{"formula": "CdI2", "case": "sheet", "xc": "PBE", "CBM depth below vacuum [eV]": 3.92}
{"formula": "ordered Ga0.5Al0.5As0.5Sb0.5", "sg": "R3m, No. 160", "case": "+3% shear deformation between [1-100] and [11-20]", "xc": "PBE+D3(BJ)", "computed E_g^dir [eV]": 0.235}
{"formula": "ordered Hf0.5Zr0.5O2", "sg": "P21, No. 4", "xc": "PBE", "remark": "doubtful: it includes the strain energy of another functional's geometry", "E_form [eV per atom]": -3.51}
{"formula": "Tl3AsSe3", "sg": "R3m, No. 160", "case": "biaxial ε_∥ = +1%, (10-10) plane", "xc": "PBE", "volume per atom [A^3/atom]": 31.7, "experimental value": "unstrained Tl3AsSe3 (R3m): volume = 28.50 Å³/atom (diffraction)"}
{"formula": "TiVSi4 (titanium vanadium silicide)", "sg": "Amm2, No. 38", "xc": "PBE", "near-Fermi-level density of states (DOS, window half-width ≈ 0.2 eV) [states/eV per atom]": 0.527}
{"formula": "CaFCl", "sg": "F-43m, No. 216", "xc": "LDA", "crystal density [g/cm^3]": 2.879, "mean nearest-neighbour (NN) spacing [Å]": 2.606, "cell parameter a [Å]": 6.019, "⟨d⟩ from the Ca site to its 8 NNs [Å]": 2.606}
{"formula": "GaAlO3 (gallium aluminum oxide)", "sg": "Cm, No. 8", "case": "-4.5% biaxial strain in (001), no Poisson relaxation", "xc": "PBEsol", "electron effective mass [m0]": 0.34}
{"formula": "TlInBi2F8 (thallium indium bismuth fluoride)", "sg": "Cm, No. 8", "case": "-0.5% uniaxial deformation along [100]", "xc": "PBE", "computed band gap [eV]": 3.31}